Q: What does PET-OMat-S (machine-learned potential) give for AlTaO$_4$ (aluminum tantalate) (No. 36) (sheared by +6.75% between the [001] and [010] axes)?
A: The E$_{strain}$ is 16.78 meV/atom and the shear stress τ is 6.434 GPa.

Task: estimate the PBE+U result for C$_6$Co$_{12}$Gd (No. 166).
Answer: average volume per atom 10 Å3/atom

Q: What does PET-OMAD-S+D3(BJ) (machine-learned potential) give for CaMg$_2$Sb$_2$ (No. 164) ((0001) biaxial strain, ε = -1.5%)?
A: The average volume per atom is 26 Å3/atom.
Measurements on unstrained CaMg2Sb2 (P-3m1) find a volume of 28.51 Å³/atom (diffraction).

Task: estimate the DFT (r2SCAN) result for InGa5As6 (P3m1) (-3% uniaxial strain along [0001], other dimensions held) (remark: without LO-TO splitting).
Answer: maximum zone-center phonon frequency (no LO-TO splitting) 292 cm^-1

Q: What does rigid-ion Morse (force field) give for GeSiO4 (P321)?
A: The average volume per atom is 18 Å3/atom.

Q: What does DFT-PBE give for GeSbCl (P3m1)?
A: The calculated bandgap is 0.0 eV.

Q: What does Tersoff (force field) give for 2H-silicon carbide (wurtzite input cell)?
A: The average volume per atom is 10 Å3/atom.
In experiments on it, the volume is 10.34 Å³/atom (diffraction).

Task: estimate the MACE-MPA-0 (machine-learned potential) result for In3Al3N2As4 (P3m1).
Answer: bulk elastic modulus 73 GPa

Task: estimate the LAK result for ordered Ta$_{0.5}$Nb$_{0.5}$O$_2$ (No. 113).
Answer: density of electronic states g(E) within roughly 0.4 eV on either side of the Fermi level 0.382 states/eV per atom

Q: What does DFT (LDA) give for MoTi (No. 65) (-0.5% [010] uniaxial strain)?
A: The minimum optical phonon frequency ω$_{min}$ at the Γ point (imaginary modes negative) is 182.9 cm^-1.

Task: estimate the PET-OMat-S (machine-learned potential) result for Co$_2$MoTa (No. 65) (sheared by +3.6% between the [001] and [100] axes).
Answer: E$_{strain}$ 0.966 meV/atom and shear stress τ 0.639 GPa

Task: estimate the MACE-MPA-0 (machine-learned potential) result for ordered Hf$_{0.25}$Zr$_{0.75}$O$_2$ (No. 3).
Answer: formation enthalpy -3.6 eV atom⁻¹

Task: estimate the PET-MAD-S 1.6+D3(BJ) (machine-learned potential) result for BInNP (No. 156) ((0001)-plane biaxial strain: -2.4%, cell clamped out of plane).
Answer: minimum optical phonon frequency ω$_{min}$ at the Γ point (imaginary modes negative) 131.1 cm^-1

Task: estimate the PET-MAD-S 1.6 (machine-learned potential) result for C$_3$Mo$_2$SiZr$_2$ (No. 186) (+0.75% [1$\bar{1}$00] uniaxial strain).
Answer: E$_{strain}$ 0.575 meV/atom and uniaxial stress σ (positive in tension) 1.869 GPa

Q: What does r2SCAN+D3(BJ) give for Se$_6$SnTaZr (No. 156) (+1% [11$\bar{2}$0] uniaxial strain)?
A: The avg. transverse strain ε$_T$ is -0.213 %.

Q: What does r2SCAN+rVV10 give for ordered SnSe$_{0.5}$S$_{0.5}$ (No. 123)?
A: The average volume per atom is 25 Å3/atom.

Task: estimate the optB88-vdW result for MoN$_2$Nb (No. 166).
Answer: formation enthalpy -0.9 eV atom⁻¹

Q: What does DFT-PBE give for NbO$_8$SnZr$_2$ (No. 115)?
A: The formation enthalpy is -2.6 eV atom⁻¹.

Q: What does MACE-MPA-0+D3(BJ) (machine-learned potential) give for O$_8$Si$_3$Ti (No. 10)?
A: The bulk elastic modulus is 274 GPa.

Task: estimate the DFT-PBEsol result for CoFe$_3$Pd$_3$ (No. 8).
Answer: average Pd-site bond length (12 nearest neighbors) 2.642 angstrom

Task: estimate the PBE0@PBE result for HfSn3O8 (P-4m2).
Answer: calculated smallest direct gap 3.697 eV

Task: estimate the DFT-PBEsol result for ordered MgS$_{0.75}$Te$_{0.25}$ (No. 6) (+0.75% [010] uniaxial strain).
Answer: electron band mass 0.23 m0

Q: What does vdW-DF-cx give for Sc2GaAlO6 (Cm)?
A: The electron band mass is 0.47 m0.

Q: What does DFT (r2SCAN) give for AgCuAu (I4mm) (at 16 GPa)?
A: The density of electronic states g(E) within roughly 0.2 eV on either side of the Fermi level is 0.252 states/eV per atom and the average electron speed at the Fermi level is 11.14 10⁵ m/s.